Computed values

According to rev-vdW-DF2, the (11-20) surface plane of palladium nickel silicide PdNiSi4 (space group R-3m) (3.9 Å thick layer) has a work function φ of 4.50 eV.
According to PBEsol, LiAlO2 (space group P41212) has a computed direct band gap of 4.676 eV.
At the r2SCAN level, the Ni-Ru-Al compound Ni3RuAl4 (space group Im-3m) shows a cell volume per atom of 12.2 Å³/atom.
According to HSE06, a sheet of ScAgP2S6 (space group P-31c) (2 layers) has a computed direct band gap of 3.025 eV.
At the PBE+D3 level, the (10-10) SSeZn2 surface (space group P63mc) (10.3 Å thick layer) shows a VBM depth below vacuum of 5.61 eV.
At the r²SCAN+D4 level, a neutral Cu interstitial in Cd3Hg2S4Se (space group Cm) (30-atom cell) shows a computed widest DOS gap near the Fermi level EF of 0.576 eV and a computed energy of the lowest unoccupied state relative to the highest occupied state of 0.000 eV.
According to PBE, the (110) surface of Co (space group Fm-3m) (6.2 Å film) has an electronic density of states near the Fermi level (within about 0.2 eV) of 1.233 states/eV per atom, an electron spin polarization in an energy window around EF of -75.53 % and a maximum site-projected spin moment of 1.839 μ_B.
At the vdW-DF-C09 level, the neutral rubidium vacancy in rubidium molybdenum silver chloride Rb2MoAgCl6 (space group Fm-3m) (30-atom supercell, referenced to the pure elements) (remark: doubtful: it includes the strain energy of another functional's geometry) shows an energy of formation of 4.19 eV.
According to PBEsol, the (0 1 0) delta-I3PbRb surface (4.7 Å thick layer) has a γ_surf of 0.13 J m-2.
According to PBE, the (11-20) surface plane of indium gallium antimonide In4GaSb5 (space group R3m) (9.3 Å thick layer) has an average nearest-neighbour interatomic distance of 2.806 Å, a film thickness measured between the outermost atomic centers of 7.716 Å and a min. internuclear distance of 2.670 Å.
At the PBEsol level, the (11-20) surface of WSiC2 (space group R3m) (6.2 Å film) shows an electron affinity χ of 4.71 eV.
According to r²SCAN+rVV10, ThAl2 (space group P6/mmm) has a ΔEf of -0.49 eV atom⁻¹. Measurements on it find a formation enthalpy of -140 kJ/mol (298 K, direct synthesis calorimetry).
At the HSE06@PBE level, a freestanding sheet of indium gallium selenide InGaSe2 (space group R3m) (2 monolayers) (remark: doubtful) shows an electron affinity χ of 4.11 eV.
According to PBEsol, the (11-20) surface plane of hafnium selenide HfSe (space group P-6m2) (5.2 Å thick layer) has a γ_surf of 1.53 J m-2.
According to PBEsol, the (1 1 0) B1 InN surface (6.6 Å thick layer) has a work function φ of 4.46 eV.
At the revTPSS level, a sheet of Sn2S3Se (space group Pmc21) (2 layers) shows a computed direct band gap of 1.062 eV.
At the PBE level, the (0 1 0) surface plane of yttrium cobalt carbide YCoC2 (space group Amm2) (9.0 Å thick layer) (remark: doubtful) shows an electronic density of states near the Fermi level (within about 0.2 eV) of 0.378 states/eV per atom.
At the r2SCAN level, a bromine atom occupying a tellurium lattice site (site 4 of 5) in BiGaGe2Te5 (space group P3m1) (5% Br substitution) shows an electronic density of states near the Fermi level (within about 0.4 eV) of 0.320 states/eV per atom.
According to LDA, the indium gallium aluminum antimonide InGa2Al2Sb5 (space group R3m) (remark: doubtful: it includes the strain energy of another functional's geometry) has a ΔEf of -0.12 eV atom⁻¹.
According to LDA, Mo4SSe7 (space group P3m1) has a computed widest DOS gap near the Fermi level EF of 0.616 eV and a computed energy of the lowest unoccupied state relative to the highest occupied state of 0.616 eV.
According to vdW-DF-C09, the (0 1 0) surface plane of Zr-Ga compound ZrGa2 (space group Cmmm) (19.5 Å thick layer) has a work function φ of 3.79 eV.
At the PBE+D3(BJ) level, the gold tungsten sulfide Au2WS4 (space group P-42m) (remark: doubtful) shows a me* of 0.55 m₀.
According to PBE+D3(BJ), the neutral germanium vacancy (site 2 of 6) in CGe3 (space group P3m1) (Ge-rich case, periodic cell with 32 atoms) (remark: doubtful: it includes the strain energy of another functional's geometry) has an energy of formation of -1.01 eV.
At the PET-OMAD-S+D3(BJ) (machine-learned potential) level, In2GaAlSb4 (space group Cm) (remark: without LO-TO splitting) shows a highest phonon wavenumber at q = 0 (without LO–TO splitting) of 317 cm⁻¹.